{"compound": "PtGa4 intermetallic", "space_group": "Ccce, no. 68", "method": "PBEsol", "volume [Å³ per atom]": 17.7}
{"compound": "ZrGeSi2O8", "space_group": "C2", "method": "rigid-ion Morse (force field)", "volume [Å³ per atom]": 16.1}
{"compound": "ZrVSi2 (zirconium vanadium silicide)", "space_group": "Pmc21, no. 26", "method": "PBEsol", "volume [Å³ per atom]": 15.2}
{"compound": "Pd5AuSn2", "space_group": "Amm2", "method": "PET-OMat-S (machine-learned potential)", "volume [Å³ per atom]": 16.9}
{"compound": "Ca2MgZn3O6", "space_group": "R3", "system": "-3% biaxial strain in the (0001) plane", "method": "SevenNet-0 (machine-learned potential)", "volume [Å³ per atom]": 13.6}
{"compound": "Ga4In2As5Sb", "space_group": "P3m1, no. 156", "method": "PBEsol", "volume [Å³ per atom]": 25.6}
{"compound": "Ga5N2As3", "space_group": "Imm2, no. 44", "system": "pressurized to 3 GPa", "method": "r2SCAN", "volume [Å³ per atom]": 17.0}
{"compound": "LuPdIn intermetallic", "space_group": "P-62m, no. 189", "method": "PBEsol", "volume [Å³ per atom]": 20.3}
{"compound": "TaWMoP3 (tantalum tungsten molybdenum phosphide)", "space_group": "P3m1, no. 156", "method": "PBEsol", "volume [Å³ per atom]": 14.6}
{"compound": "WMo3S8 (tungsten molybdenum sulfide)", "space_group": "P63/mmc, no. 194", "method": "rev-vdW-DF2", "volume [Å³ per atom]": 17.9}
{"compound": "TiNbCN", "space_group": "Cm", "system": "+0.75% biaxial strain in the (001) plane", "method": "PBEsol", "volume [Å³ per atom]": 10.3}
{"compound": "AuAlSe2", "space_group": "Pmn21", "method": "PET-OMat-S+D3(BJ) (machine-learned potential)", "volume [Å³ per atom]": 23.2}
{"compound": "MoNi2 intermetallic", "space_group": "I4/mmm, no. 139", "method": "PBE", "volume [Å³ per atom]": 12.5}
{"compound": "Co3NiSi4", "space_group": "R3", "method": "PBE", "volume [Å³ per atom]": 11.0}
{"compound": "TiIn3N4 (titanium indium nitride)", "space_group": "Pm-3m, no. 221", "method": "PBEsol", "volume [Å³ per atom]": 12.0}
{"compound": "TiMo2NbO8 (titanium molybdenum niobium oxide)", "space_group": "Cmmm, no. 65", "system": "pressurized to 4 GPa", "method": "PBE", "volume [Å³ per atom]": 11.1}
{"compound": "alpha-Ti3C2Si", "system": "+1.6% isotropic strain within the (0001) plane", "method": "PBEsol", "volume [Å³ per atom]": 12.0, "measured": "unstrained Ti3C2Si (P63/mmc): volume = 11.89 Å³/atom (diffraction)"}
{"compound": "SnHgNP", "space_group": "P-6m2, no. 187", "method": "rev-vdW-DF2", "volume [Å³ per atom]": 21.2}
{"compound": "Cs3MnBr5 (cesium manganese bromide)", "space_group": "I4/mcm, no. 140", "method": "SevenNet-0 (machine-learned potential)", "volume [Å³ per atom]": 43.0, "measured": "volume = 39.83 Å³/atom (diffraction)"}
{"compound": "AgCd2GaS4 (silver cadmium gallium sulfide)", "space_group": "Pmn21, no. 31", "method": "SevenNet-l3i5 (machine-learned potential)", "volume [Å³ per atom]": 24.2, "measured": "volume = 23.30 Å³/atom (293 K, diffraction)"}
{"compound": "rock-salt TiN", "space_group": "Fm-3m", "method": "GFN1-xTB (tight binding)", "volume [Å³ per atom]": 9.2, "measured": "volume = 9.49 Å³/atom (diffraction)"}
{"compound": "TeMoO6", "space_group": "Pmm2, no. 25", "system": "pressurized to 3 GPa", "method": "PBE", "volume [Å³ per atom]": 13.8}
{"compound": "SbBr3", "space_group": "C2/m, no. 12", "system": "uniaxial strain ε = -2.4% along [100]", "method": "PBE+D3(BJ)", "volume [Å³ per atom]": 33.5, "measured": "unstrained SbBr3 (P212121): volume = 34.39 Å³/atom (diffraction)"}
{"compound": "Na2InScO4 (sodium indium scandium oxide)", "space_group": "P-3m1, no. 164", "method": "PBE", "volume [Å³ per atom]": 15.1}
{"compound": "Ba2ZrTiO6 (barium zirconium titanium oxide)", "space_group": "P4/mmm, no. 123", "system": "starting from the P4/mmm structure", "method": "rigid-ion Morse (force field)", "volume [Å³ per atom]": 13.8}
{"compound": "Ga2In2PAs2Sb", "space_group": "Pmm2, no. 25", "system": "uniaxial strain ε = +1.6% along [001]", "method": "PBEsol+D3(BJ)", "volume [Å³ per atom]": 25.5}
{"compound": "bunsenite (NiO)", "method": "PBE", "remark": "not the ground state", "volume [Å³ per atom]": 9.3, "measured": "volume = 9.08 Å³/atom (diffraction)"}
{"compound": "CsCl-type TlCa", "space_group": "Pm-3m, no. 221", "method": "PBE", "volume [Å³ per atom]": 29.8, "measured": "volume = 28.47 Å³/atom (diffraction)"}
{"compound": "Ti7C3N4", "space_group": "R3m, no. 160", "method": "r2SCAN", "volume [Å³ per atom]": 9.8}
{"compound": "rutile-type RuO2", "method": "PBE", "volume [Å³ per atom]": 10.6, "measured": "volume = 10.45 Å³/atom (diffraction)"}
{"compound": "monoclinic NbAlO4", "system": "uniaxial strain ε = +0.5% along [100]", "method": "PBE", "volume [Å³ per atom]": 12.1}
{"compound": "CuScO2 (copper scandium oxide)", "space_group": "P-6m2, no. 187", "method": "PBE", "volume [Å³ per atom]": 12.5, "measured": "CuScO2 (P63/mmc): volume = 12.78 Å³/atom (200 K, diffraction)"}